{"formula": "NaLi2Sb", "sg": "Fm-3m", "xc": "r²SCAN+rVV10", "formation energy per atom [eV per atom]": -0.70}
{"formula": "Pr2ScGaO6", "sg": "P21/c", "xc": "the Hubbard-I limit (on PBEsol, with multiplets scaled to measurement)", "f-ion oxidation state (Hubbard-I)": 3, "Hubbard-I excitation energy for fⁿ → fⁿ⁺¹ + valence-band hole [eV]": 5.5}
{"formula": "W4Ga", "sg": "Cmme", "xc": "r2SCAN meta-GGA", "formation energy per atom [eV per atom]": 0.11}
{"formula": "β-gallium monosulfide", "sg": "P63/mmc", "xc": "HSE06 hybrid DFT", "calculated minimum direct band gap [eV]": 2.71, "calculated band gap including spin-orbit coupling [eV]": 2.40, "expt.": "smallest direct gap = 2.79 eV (powder, diffuse reflectance), band gap = 2.5 eV"}
{"formula": "Li2NiO3", "sg": "Fddd", "xc": "r²SCAN+U", "volume per atom [Å³/atom]": 7.8}
{"formula": "Ag2CuAsS4", "sg": "Pmn21", "xc": "r2SCAN meta-GGA", "formation energy per atom [eV per atom]": -0.18}
{"formula": "La4Nd2O9", "sg": "C2/m", "case": "(31-1)-oriented surface", "xc": "G0W0@r²SCAN, with the vacuum from r²SCAN", "remark": "about 0.9 eV more on a face of like energy; 4f levels left out", "depth of the G0W0 conduction band minimum below the vacuum level at the most stable surface [eV]": 0.47, "G0W0 ionization potential of the most stable surface [eV]": 6.26}
{"formula": "ScHfOs2", "sg": "Fm-3m", "case": "(210)-oriented surface", "xc": "r2SCAN meta-GGA", "surface energy per unit area [J/m²]": 2.83}
{"formula": "Cu2O (dicopper oxide)", "sg": "C2/m", "xc": "r²SCAN+U+rVV10", "bulk modulus B [GPa]": 94, "expt.": "Cu2O (Pn-3m): bulk modulus = 105 GPa"}
{"formula": "TaNbO5", "sg": "I41md", "xc": "r2SCAN meta-GGA", "ρ [g cm⁻³]": 6.08, "energy above the convex hull of competing phases [meV/atom]": 11, "atomization energy per atom [eV per atom]": 7.06}
{"formula": "Zn4Sb2Te3", "sg": "I41/amd", "xc": "r²SCAN+rVV10", "volume per atom [Å³/atom]": 28.8}
{"formula": "NaHfAu2", "sg": "P4/nmm", "xc": "r2SCAN meta-GGA", "formation energy per atom [eV per atom]": -0.33}